Computed values

In experiments on Ba2BiTaO6 (R-3), the band gap is 3.2 eV (film, 40 nm, optical absorption). Within HSE06@PBE, Ba2BiTaO6 in Pm is found to have a calculated widest gap near the Fermi level of 3.055 eV and a calculated gap between filled and empty levels of 3.055 eV.